At the r2SCAN, Reuss's bound at 300 K level, Sr₂Hf₇O₁₆ (No. 148) shows a Reuss bulk modulus at 300 K by r2SCAN of 190.8 GPa.

At the r2SCAN, Reuss's bound at 300 K level, columbite MgNb₂O₆ shows a Reuss bulk modulus at 300 K by r2SCAN of 143.5 GPa.

Measurements on InBO3 (R-3c) find a bulk modulus of 158 GPa (synchrotron powder XRD in a diamond anvil cell at room temperature). At the r2SCAN, Reuss's bound at 300 K level, calcite-type InBO₃ shows a Reuss bulk modulus at 300 K by r2SCAN of 161.1 GPa.

At the r2SCAN, Reuss's bound at 300 K level, Ag₁₆InB₁₅Se₃₂ (No. 82) shows a Reuss bulk modulus at 300 K by r2SCAN of 69.9 GPa.

At the r2SCAN+rVV10, Reuss's bound at 300 K level, La2Au3Sb (Pmm2) shows a Reuss bulk modulus at 300 K by r2SCAN of 74.0 GPa.

When BeS (F-43m) is measured, the bulk modulus is 105 GPa. At the r2SCAN, Reuss's bound at 300 K level, zinc-blende BeS (No. 216) shows a Reuss bulk modulus at 300 K by r2SCAN of 93.7 GPa.

According to r2SCAN, Reuss's bound at 300 K, BaGe₄O₉ (No. 150) has a Reuss bulk modulus at 300 K by r2SCAN of 96.2 GPa.

At the r2SCAN, Reuss's bound at 300 K level, L21 Ru₂MnSi shows a Reuss bulk modulus at 300 K by r2SCAN of 247.8 GPa.